Simulation summary

Q: What does GFN1-xTB (tight binding) give for Ga5SbAs6 (Pmm2)?
A: The lowest optical phonon at the zone centre (negative if imaginary) is 35.98 cm⁻¹.

Q: What does DFT-PBEsol give for MnSe2 (Pa-3) (+2% biaxial strain in the (001) plane) (remark: not the ground state)?
A: The density of states within about 0.4 eV of the Fermi level is 0.766 states/eV per atom, the spin polarisation near the Fermi level is -80.77 %, the largest spin moment on one atom is 1.151 μB, the energy relative to the unstrained cell is 12.31 meV/atom and the mean in-plane stress, positive in tension is 5.842 GPa.
Experiment gives unstrained MnSe2 (cubic, Pa-3) an ordered moment of 5 μB (for Mn, 4.2 K).

Task: estimate the GFN1-xTB (tight binding) result for GeSi2 (Cm) (+1% uniaxial strain along [100]).
Answer: calculated smallest direct gap 0.405 eV

Task: estimate the PET-MAD-S 1.6 (machine-learned potential) result for a sheet of HfTaSSe3 (+1.6% biaxial strain in its plane).
Answer: energy relative to the unstrained cell 5.483 meV/atom and mean in-plane stress, positive in tension 1.405 N/m

Q: What does DFT-PBEsol give for Mg3SeTe2 (Imm2) (-1.5% uniaxial strain along [100])?
A: The volume is 30.6 Å³/atom.

Q: What does DFT-PBE give for B2 NiAl (Pm-3m)?
A: The density of states within about 0.2 eV of the Fermi level is 0.426 states/eV per atom and the mean Fermi velocity is 7.014 10⁵ m/s.

Task: estimate the DFT-PBE result for Sr2CdAlBi4 (I-4m2) (-3% biaxial strain in the (001) plane).
Answer: strain normal to the (001) plane 4.213 %

Task: estimate the DFT-PBE result for LiCr3Fe3P4 (P-6m2).
Answer: lattice constant a 6.911 Å and lattice constant c 3.149 Å

Q: What does DFT-PBEsol give for Li2TaNbP2F2 (P-6m2)?
A: The volume is 13.3 Å³/atom.

Q: What does MACE-MPA-0 (machine-learned potential) give for RuCoPtSi6 (Cmmm)?
A: The energy of formation is -0.41 eV/atom.

Task: estimate the vdW-DF2 result for Pt3IrSi4 (Cm).
Answer: density of states within about 0.4 eV of the Fermi level 0.233 states/eV per atom

Q: What does DFT-PBEsol give for GaAlN2 (P3m1)?
A: The lowest optical phonon at the zone centre (negative if imaginary) is 181.0 cm⁻¹, the mean electronic relative permittivity is 5.152, the long-wavelength refractive index (mean over directions) is 2.270 and the birefringence (extraordinary less ordinary index) is 0.040.
As measured, Al0.5Ga0.5N (alloy, P63mc) has an electronic permittivity of 4.4 (film, in the basal plane, infrared ellipsometry).

Q: What does DFT-PBE give for rhombohedral BaTiO3 (R3m) (-1.2% uniaxial strain along [1-100])?
A: The lattice constant a is 5.710 Å, the lattice constant c is 7.103 Å, the density is 5.734 g/cm³, the mean distance to the nearest neighbour is 2.056 Å, the shortest distance from O to its first shell of neighbours is 1.855 Å and the longest distance from O to its first shell of neighbours is 1.924 Å.
As measured, unstrained BaTiO3 (P4mm) has a density of 5800 kg/m³ (literature input to plate model). As measured, unstrained BaTiO3 (R3m) has a = 5.655, c = 6.953 Å (diffraction).

Task: estimate the hybrid DFT (HSE06) result for RbPbI2Br (Pmmm) (at 8 GPa).
Answer: calculated smallest direct gap 1.810 eV

Q: What does DFT (LDA) give for SrCdS2O8 (Amm2) (remark: doubtful: it includes the strain energy of another functional's geometry)?
A: The energy of formation is -2.10 eV/atom.

Q: What does optB88-vdW give for HfSSe (C2/m) (+0.75% shear strain between [010] and [001]) (remark: without LO-TO splitting)?
A: The top optical phonon is 307 cm-1.